ordered Zr0.25Hf0.75C (Cmmm) / LAK / density of states within about 0.2 eV of the Fermi energy: 0.112 states/eV per atom
ordered Mg0.6Zn0.4Se (C2/m) / r²SCANh / calculated lowest direct band-gap energy E_dir: 1.643 eV
ErGeS (P4/nmm) / r2SCAN / net magnetic moment μ: 0.96 Bohr magnetons per atom
MoNi4 (I4/m), under biaxial strain of -3% in the (001) plane / r2SCAN (remark: without LO-TO splitting) / top zone-centre optical mode: 286 cm^-1
AlBaGeZn2 (I4mm) / HSE06 / formation energy: -0.35 eV atom⁻¹
NiGe (P4/nmm) / LDA / density of states within about 0.2 eV of the Fermi energy: 0.320 states/eV per atom / average band velocity magnitude at EF: 5.910 10⁵ m/s
NbO-type tungsten mononitride, under biaxial strain of +1% in the (001) plane / LDA / density of states within about 0.2 eV of the Fermi energy: 0.301 states/eV per atom / energy difference ΔE with respect to the unstrained lattice: 6.670 meV atom⁻¹ / ⟨σ∥⟩ (tension positive): 9.586 GPa
AgAl2CuO4 (P-6m2), under biaxial strain of -2.4% in the (0001) plane / r²SCAN+rVV10 / average volume per atom: 9.9 Å³/atom
Ag2FrRbTe2 (P-3m1), under 4.5 GPa pressure / PET-MAD-S 1.6+D3(BJ) (machine-learned potential) / average volume per atom: 31.0 Å³/atom
nickel disilicide (Fm-3m) / vdW-DF2 / average volume per atom: 14.5 Å³/atom [measured: volume = 13.17 Å³/atom (diffraction)]
Cr3N2 (R-3m) / PBEsol (remark: doubtful) / elastic stiffness constant C13: 138.7 GPa / elastic stiffness constant C33: 393.3 GPa / elastic stiffness constant C44: 49.14 GPa / largest atomic spin magnetic moment: 1.817 μB / Poisson's ratio (Voigt–Reuss–Hill average): 0.325 / polycrystalline longitudinal sound velocity: 6.690 km/s
HfIrRhSn (F-43m) / SevenNet-0 (machine-learned potential) / lowest zone-centre optic mode frequency (negative when imaginary): 56.45 cm^-1
AgAuTe2 (C2/m) / HSE06 (remark: doubtful: it includes the strain energy of another functional's geometry) / formation energy: -0.12 eV atom⁻¹
As8NiPt3 (R-3) / PBEsol / density of states within about 0.4 eV of the Fermi energy: 0.151 states/eV per atom / maximum zone-centre vibrational frequency of the computational cell: 290.2 cm^-1 / E_mix (ref. PtAs2 and NiAs2, both Pa-3): 12.23 meV atom⁻¹
4H-stannic sulfide / PET-OMAD-S+D3(BJ) (machine-learned potential) / average volume per atom: 21.1 Å³/atom
SrCaAsBr (R3m) / LDA / calculated lowest direct band-gap energy E_dir: 1.220 eV
baddeleyite-type NbNO (P21/c), +0.5% biaxial strain in the (010) plane / HSE06 / calculated E_gap: 2.87 eV [measured: NbNO (P21/c): optical gap = 2.1 eV (at an unstated temperature, on a film)]
Cd2HgTe4Zn (Cm) / HSE06 / average volume per atom: 33.7 Å³/atom
IrRhIn2 (Pmmm) / PBEsol / intrinsic resistivity at 300 K: 6.6 uOhm cm
AsCuNa2S4 (I-42m) / r2SCAN / formation energy: -0.62 eV atom⁻¹
ordered HgSe0.5S0.5 (Cmmm) / r2SCAN / formation energy: -0.21 eV atom⁻¹
Al3InP2Sb2 (Amm2) / HSE06 / maximum zone-centre vibrational frequency of the computational cell: 379.2 cm^-1
ordered AuBr1.5Cl0.5 (Pm) / r²SCAN+D3(BJ) / cell length a: 6.834 Å / lattice parameter b: 3.701 Å / unit-cell parameter c: 7.333 Å / mass per unit volume: 6.610 g/cc / mean nearest-neighbor separation: 2.525 Å / angle between the a and c axes of the conventional cell: 115.0 deg
Se8Sn3Ti (P2/m), +3.6% strain along the [100] axis, no transverse cell relaxation / LDA / density of states within about 0.4 eV of the Fermi energy: 0.311 states/eV per atom
manganese disilicide (P6422) / revTPSS / density of states within about 0.2 eV of the Fermi energy: 0.323 states/eV per atom / spin polarisation in the vicinity of the Fermi level: 99.06 % / largest atomic spin magnetic moment: 1.095 μB
Cd2S5SeZn4 (R3m) / HSE06 (remark: without LO-TO splitting) / top zone-centre optical mode: 340 cm^-1
Al4C2MnRe3Y2 (Fmmm) / AM05 / net magnetic moment μ: 0.11 Bohr magnetons per atom
GeSi3 (C2/m) / HSE06 / average volume per atom: 20.7 Å³/atom
NiSe4W (P2/c) / HISS / density of states within about 0.4 eV of the Fermi energy: 0.425 states/eV per atom
Ca2Si3GeO10 (P-1) / PBEsol+D3 (remark: doubtful: it includes the strain energy of another functional's geometry) / formation energy: -2.86 eV atom⁻¹
Hg2Mg2Se3Te (P-4m2) / WC / lowest zone-centre optic mode frequency (negative when imaginary): 17.22 cm^-1
AlB2-type hafnium diboride / SOGGA / density of states within about 0.2 eV of the Fermi energy: 0.093 states/eV per atom